formula & symmetry & system & experimental value & method & remark & calculated lowest direct bandgap [eV] \\
\hline
Lu2TaNbO8 & P2 & uniaxial [100] strain of -0.75% & - & DFT (PBE) & - & 3.755 \\
CdHgSSe & P3m1 & uniaxial [0001] strain of +1.6% & - & hybrid DFT (HSE06) & - & 0.480 \\
strontiofluorite (SrF2) & - & - & - & hybrid DFT (HSE06) & - & 8.879 \\
normal spinel Mg2SnO4 & Fd-3m & under an applied pressure of 10 GPa & - & HSE03 & - & 3.738 \\
GeSiN2O & Cm & +1% uniaxial strain along [010] & - & DFT-LDA & - & 3.316 \\
α-Ge3N4 & - & biaxially strained by -1% in the (10-10) plane & - & DFT (r2SCAN) & - & 2.823 \\
hexagonal La2O3 & P-3m1 & -3% (0001) biaxial strain, out-of-plane dimension fixed & La2O3 (C-form, Ia-3): optical gap = 5.6 eV (film, onset of strong absorption, UV absorption edge) & GW (G0W0 from PBE) & doubtful: the step to a band edge, which was taken from another method's bands, may not hold here & 5.274 \\
Ag3Cu3N2 & P-4m2 & uniaxial [110] strain of +1.5% & - & DFT-LDA & - & 0.507 \\
Au3TaS2Te2 & Cmm2 & biaxially strained by -0.8% in the (010) plane & - & DFT (PBE) & - & 1.232 \\
cubic CsO4Cl & F-43m & - & - & PBE0@PBE & - & 7.986 \\
HfZrO4 & I41/a & - & - & DFT-LDA & - & 4.226 \\
CdHg5Te6 & C2 & +3% (001) biaxial strain, out-of-plane dimension fixed & - & HSE06@PBE & - & 1.240 \\
InTe & P-6m2 & - & InTe (tetragonal TlSe-type, I4/mcm): band gap = 0.4 eV (77 K, scanning tunnelling spectroscopy) & HSE06@PBE & - & 0.723 \\
RbAu3Se2 & P-3m1 & +1.2% biaxial strain in the (0001) plane & - & GLLB-SC & - & 3.207 \\
gaspéite (NiCO3) & - & - & - & DFT (PBEsol) & - & 1.512 \\
ScInSi2O7 & C2 & uniaxial [010] strain of +1% & - & revPBE & - & 3.572 \\
SrPbZr2O6 & Pmm2 & under an applied pressure of 7.5 GPa & - & HSE06@PBE & - & 5.024 \\
elpasolite Cs2LiYCl6 & - & - & band gap = 7.5 eV (estimate from optical spectroscopy) & HSE03 & - & 6.116 \\
otavite (CdCO3) & - & - & - & DFT (PBE) & - & 3.575 \\
Zn5S4Se & R3m & uniaxial [0001] strain of +2% & - & DFT (PBEsol) & - & 1.409 \\
Si3GeSn2 & I-4m2 & +4.5% [001]/[110] shear strain & - & vdW-DF & - & 0.220 \\
SiGe & P-6m2 & +0.8% biaxial strain in the (10-10) plane & - & hybrid DFT (HSE06) & doubtful: the step to a band edge, which was taken from another method's bands, may not hold here & 0.713 \\
KLiTe & P4/nmm & +3% biaxial strain in the (001) plane & - & HSEsol & - & 3.209 \\
GaTe & - & 2D sheet, biaxial strain ε_∥ = +0.75% & - & rev-vdW-DF2 & - & 1.543 \\